Calculated properties

compound; symmetry; expt.; theory; remark; result
Ba2Pd3Ga4Sn intermetallic; P-4m2; -; DFT (r2SCAN); -; "nearest-neighbour bond length d(Pd–Ga) 2.59 Å; nearest-neighbour bond length d(Ga–Sn) 2.75 Å; nearest-neighbour bond length d(Ba–Ga) 3.42 Å"
Ni3Pt intermetallic; Cmcm; -; DFT (r2SCAN); -; ΔEf -0.01 eV/atom
C14H12N2O4SZn; P-1; -; r2SCAN+rVV10; -; a-axis hole mass mh,a 3.8 m₀
LiAgCl2; I-42d; -; DFT (r2SCAN); -; "effective mass of electrons in the (001) plane 0.46 m₀; electron effective mass along [001] 0.48 m₀"
strontium palladium silver antimonide SrPdAgSb2; P4/nmm; -; DFT (r2SCAN); -; "unscreened Drude ħω_p 3.67 eV; unscreened plasma energy (minimum over polarisation directions) 2.59 eV; lowest-energy plasmon 12.74 eV; −Re(ε)/Im(ε) at a wavelength of 633 nm 0.29; total solar absorptance of an opaque surface 47 %; fraction of daylight transmitted by a 10-nm-thick film 57 %"
silver tantalum oxide AgTaO3; P4/mbm; -; DFT (r2SCAN); -; "electron DOS effective mass 1.3 m₀; effective density of states in the conduction band at 300 K 3.9e+19 cm⁻³; energy separation to the next conduction band 0.00 eV; hole mass 1.3 m₀; density of states effective mass of holes 1.8 m₀; effective density of states at the valence band edge at 300 K 6.2e+19 cm⁻³"
HfV8W3 intermetallic; P3m1; -; DFT (r2SCAN); metallic, and in good metals electrons carry most of the heat; "Pugh's ductility index (B/G) 2.68; speed of sound (longitudinal) 5.55 km/s; S-wave velocity VS 2.77 km/s; average acoustic velocity 3.11 km/s; Debye temperature θD 379 K; minimum lattice thermal conductivity κ_min 1.0 W m-1 K-1"
TlCdBr2F; P2_1/m; -; r2SCAN+rVV10; -; "EFG tensor eigenvalue Vzz for Tl 5.90 ×10²¹ V/m²; Tl-site field-gradient asymmetry parameter 0.48; EFG tensor eigenvalue Vzz for Cd 2.30 ×10²¹ V/m²; Cd-site field-gradient asymmetry parameter 0.36; EFG tensor eigenvalue Vzz for F 4.07 ×10²¹ V/m²; F-site field-gradient asymmetry parameter 0.06"
Ag3AmSe3; R-3; -; DFT (r2SCAN); -; N(EF) including spin-orbit coupling 0.55 per eV per atom
Cs3Ge2Br7; I4/mmm; -; r2SCAN+rVV10; -; "EFG tensor eigenvalue Vzz for Ge -0.013 ×10²¹ V/m²; Ge-site field-gradient asymmetry parameter 0.00; absolute value of the nuclear quadrupole coupling constant of germanium 0.061 MHz; Ge NQR frequency ν_NQR (highest line) 0.010 MHz"
Zn2VO(PO4)2; I4cm; ordered moment = 0.66 μB (for V, 1.5 K, neutron powder diffraction); r2SCAN+U; -; "largest spin magnetic moment in an atom-centered sphere 0.72 Bohr magnetons; mean spin splitting ⟨ΔEs⟩ of the filled bands (topmost 1 eV) 0.001 eV; mean spin-splitting energy over the first 1 eV of the unoccupied bands 0.00 eV; energy of the lowest competing magnetic order relative to the lowest altermagnetic order 0.0 meV per magnetic atom"
C8H12Cl6N6O2Sn; P-1; -; hybrid DFT (HSE06); -; theoretical energy band gap 3.95 eV
PtAg4 intermetallic; C2/m; -; DFT (r2SCAN); -; "unscreened plasma frequency 6.87 eV; RMS Fermi velocity 9.96 ×10⁵ m/s; figure of merit ρ0λ 10.7 ×10⁻¹⁶ Ω m²; lowest Drude plasma frequency 6.38 eV; highest plasma frequency ωp in any direction 7.51 eV; electrical resistivity times electron mean free path (ρ·λ) for transport along the best axis 8.25 ×10⁻¹⁶ Ω m²"
rubidium plutonium chloride Rb2PuCl5; Pnma; -; r2SCAN+rVV10; -; "elastic modulus c44 19.1 GPa; elastic modulus c55 8.4 GPa; elastic modulus c66 14.8 GPa"
NaFe(SeO3)2; Pnma; -; r2SCAN+U; -; density 4.12 g cm⁻³
Nb4Rh5Bi5 intermetallic; I-4; -; hybrid DFT (HSE06); -; theoretical energy band gap 1.22 eV
Co6Ge2C; P4/mmm; -; DFT (r2SCAN); -; theoretical energy band gap 0.00 eV
BiRh2Se2; P21/m; -; DFT (r2SCAN); -; "nearest-neighbour bond length d(Rh–Se) 2.45 Å; nearest-neighbour bond length d(Bi–Rh) 2.73 Å"
PtCu4Au3 intermetallic; I4/mmm; -; DFT (r2SCAN); -; "ε2^inter(0.5 eV) 25; ε2^inter(0.75 eV) 29; ε2^inter(1 eV) 26; ε2^inter(1.25 eV) 24; ε2^inter(1.5 eV) 20; ε2^inter(2 eV) 13"
MnGa; I41/amd; -; DFT (r2SCAN); -; "logarithmic volume derivative of the magnetic moment 0.67; incompressibility K 109 GPa"
calcium thorium hydride CaThH4; P4/mmm; -; DFT (r2SCAN); -; "fraction of daylight transmitted by a 10-nm-thick film 67 %; hyperbolic spectral bandwidth Δ(ħω) 0.00 eV; avg. Im ε_inter for λ from 800 to 2500 nm 13"
thallium cobalt fluoride TlCoF3; Pm-3m; -; r2SCAN+U; -; "mean Bader basin volume V_Bader of Tl 24.1 Å^3; mean Bader basin volume V_Bader of Co 9.1 Å^3; mean Bader basin volume V_Bader of F 12.5 Å^3"
Ir2CrGa; I4/mmm; -; DFT (r2SCAN); -; "nearest-neighbour bond length d(Ir–Cr) 2.63 Å; nearest-neighbour bond length d(Ir–Ga) 2.63 Å"
Sc6Rh5Sn intermetallic; Immm; -; DFT (r2SCAN); -; "mean Bader basin volume V_Bader of Sc 10.5 Å^3; mean Bader basin volume V_Bader of Rh 24.3 Å^3; mean Bader basin volume V_Bader of Sn 26.0 Å^3"
ClF; P2_1/c; -; r2SCAN+SOC; -; "magnitude of the valence-band spin splitting 0.00 meV; linear-in-k valence-band spin-splitting parameter 0.00 eV Å; CB spin splitting 0.00 meV; linear spin-splitting coefficient of the conduction band 0.00 eV Å"
sodium mercury manganese iodide Na2HgMnI6; R3; -; r2SCAN+U+rVV10; -; "mean Bader basin volume V_Bader of Na 9.7 Å^3; mean Bader basin volume V_Bader of Hg 23.1 Å^3; mean Bader basin volume V_Bader of Mn 13.9 Å^3; mean Bader basin volume V_Bader of I 49.4 Å^3"
SrNiRhSn2 intermetallic; P4/nmm; -; DFT (r2SCAN); -; "reflectivity at 450 nm 47 %; reflectivity at 550 nm 51 %; reflectivity at 633 nm 58 %; reflectivity at 650 nm 59 %"
C13H18O2; P-1; -; r2SCAN+rVV10; -; "elastic modulus c11 21.7 GPa; elastic modulus c12 8.5 GPa; elastic modulus c13 7.6 GPa; elastic modulus c22 19.8 GPa; elastic modulus c23 11.6 GPa; elastic modulus c33 20.5 GPa"
PrAuIn intermetallic; P-62m; -; DFT (r2SCAN); -; "wavelength of the reflectance dip 530 nm; dip reflectivity R_dip 51 %"
calcium cadmium oxide Ca4CdO5; C2/m; -; DFT (r2SCAN); -; volume per atom 13.6 Å^3/atom
cesium copper plutonium oxide Cs2CuPu3O12; P-1; -; r2SCAN+U; -; volume per atom 17.3 Å^3/atom
Y4GeAsSe2; P2/m; -; DFT (r2SCAN); -; "nearest-neighbour bond length d(Y–Ge) 2.84 Å; nearest-neighbour bond length d(Y–As) 2.87 Å; nearest-neighbour bond length d(Y–Se) 2.95 Å"